Calculated properties

Task: estimate the PBEsol result for NbAlO4 (P21/c) (remark: doubtful).
Answer: electron effective mass 1.14 m_0

Task: estimate the LDA result for Ge3Si3N8 (Cc).
Answer: electron effective mass 0.41 m_0

Q: What does PBE+D3(BJ) give for ZrHfCl8 (P2) ((001) in-plane biaxial strain of -1.5%) (remark: doubtful)?
A: The electron effective mass is 4.83 m_0.

Q: What does PBE+D3(BJ) give for beta-BiI (C2/m) (biaxially strained by +3.6% in the (100) plane, cell otherwise fixed)?
A: The electron effective mass is 0.14 m_0.
Experimentally, BiI (C2/m) has an electron mass of 0.15 m_e (2.6e+18 carriers per cm³, in the basal plane, Shubnikov-de Haas cyclotron mass).

Task: estimate the PBEsol result for Al4Bi2O9 (Pbam) ((001) in-plane biaxial strain of -0.75%).
Answer: electron effective mass 0.56 m_0

Q: What does PBE give for Al5InSb6 (P31m) ((10-10) in-plane biaxial strain of -1.2%)?
A: The electron effective mass is 0.15 m_0.

Q: What does PBE give for AlBNP (P3m1) (remark: doubtful)?
A: The electron effective mass is 0.27 m_0.

Q: What does r2SCAN+rVV10 give for Ge2SSe (P1)?
A: The electron effective mass is 0.28 m_0.

Q: What does r2SCAN give for Zr4HfO10 (I4/m)?
A: The electron effective mass is 0.90 m_0.

Q: What does rev-vdW-DF2 give for Mo2W2Se3Te5 (P3m1) (+2.25% shear deformation between [1-100] and [0001]) (remark: doubtful)?
A: The electron effective mass is 0.57 m_0.

Q: What does PBEsol give for SnZrPb2O6 (R3m)?
A: The electron effective mass is 0.35 m_0.

Task: estimate the LDA result for Na5KS6 (Amm2).
Answer: electron effective mass 0.34 m_0